First-principles data

Formula & Space group & Case & Method & Average volume per atom [A^3/atom] & experiment \\
\hline
cubic Cu1 Mo1 Nb1 Ti1 & F$\bar{4}$3m & under biaxial strain of -1% in the (001) plane & HSEsol & 15.0 & - \\
trigonal Cd1 Pb1 Se1 Te1 & P3m1 & - & DFT (PBEsol) & 35.8 & - \\
trigonal Be4 Cd1 Te8 Zn3 & P3m1 & - & DFT (PBEsol) & 25.6 & - \\
ScAg3As2O8 & C2/m & - & TM & 13.3 & - \\
tetragonal Mg1 Sc1 Zr1 & P4/nmm & - & MACE-MPA-0 (machine-learned potential) & 23.4 & - \\
orthorhombic Ba1 O3 Pb2 & Immm & - & MACE-MPA-0 (machine-learned potential) & 19.5 & - \\
monoclinic Ca1 P1 Sr1 & P2/m & - & rev-vdW-DF2 & 37.7 & - \\
tetragonal Be1 Ge2 P4 Pb1 & I$\bar{4}$ & - & MACE-MPA-0 (machine-learned potential) & 21.6 & - \\
tetragonal Au1 Ti4 Zn1 & P4/mmm & - & PET-OMat-S (machine-learned potential) & 16.7 & - \\
trigonal C5 Ge11 & P3m1 & - & GFN1-xTB (tight binding) & 18.4 & - \\
orthorhombic Al1 Cd1 Ga1 Sc1 & Pmmm & - & r2SCAN+SOC & 18.4 & - \\
BaCuSnGe2 & I4mm & - & HSE06 hybrid DFT & 23.4 & - \\
AuAl & P4/nmm & - & HSE06 hybrid DFT & 16.6 & - \\
cubic Hf1 Mg2 O4 & Fd$\bar{3}$m & - & DFT (PBEsol) & 11.3 & - \\
orthorhombic P3 Sn1 & Pmm2 & - & PBEsol+D3(BJ) & 17.9 & P3 Sn1 (R-3m): volume = 20.65 Å³/atom (diffraction) \\
Ba2PdSe & R-3m & - & MACE-MPA-0 (machine-learned potential) & 36.4 & - \\
hexagonal Ge1 Ni2 Si1 Y2 & P$\bar{6}$m2 & - & PET-OMat-S (machine-learned potential) & 18.2 & - \\
CrB-type TaB & - & - & DFT (PBEsol) & 11.1 & volume = 11.21 Å³/atom (diffraction) \\
Ta4WMoPt2 & Amm2 & - & PET-OMAD-S (machine-learned potential) & 16.4 & - \\
NaCd2GaSe3S & Cm & - & r2SCAN+rVV10 & 26.4 & - \\
orthorhombic Ga1 Ir2 Y2 & Immm & - & HSE06 hybrid DFT & 20.1 & - \\
half-Heusler ZrRhSb & - & - & r2SCAN meta-GGA & 20.8 & - \\
monoclinic Fe5 Ga1 & C2/m & ε_[010] = +1.6%, uniaxial & r2SCAN meta-GGA & 12.1 & - \\
rhombohedral Cd3 N2 & R$\bar{3}$c & - & DFT (PBEsol) & 15.4 & - \\